Calculated properties

DFT (PBE) run on Pt2Cu2InAl (P-6m2) finished: formation energy = -0.4 eV per atom
r2SCAN meta-GGA run on argutite (germanium(IV) oxide) finished: bulk modulus = 270 GPa [experimental value: bulk modulus = 265 GPa (rutile)]
revPBE run on InNa3O2 (Pmmm) finished: volume = 19 Å³ per atom
DFT (PBE) run on K₄Sb₃ (Cmcm, No. 63) finished: volume = 41 Å³ per atom
DFT-LDA run on rocksalt indium monoarsenide finished: volume = 22 Å³ per atom [experimental value: InAs (F-43m): volume = 27.79 Å³/atom (diffraction)]
HSE06 hybrid DFT run on Sb₂SeTe₂ (R3m, No. 160) finished: calculated smallest direct gap = 0.338 eV [experimental value: Sb2SeTe2 (R-3m): band gap = 0.34 eV (296 K, optical transmission)]
r²SCAN+D4 run on InGaSb2 (P3m1) finished: calculated band gap = 0.0 eV [experimental value: Ga0.5In0.5Sb (alloy, F-43m): band gap = 0.43 eV]
EAM (force field) run on Fe₄Pd₂PtNi (C2/m, No. 12) finished: lowest optical phonon at the zone centre (negative if imaginary) = 59.93 cm⁻¹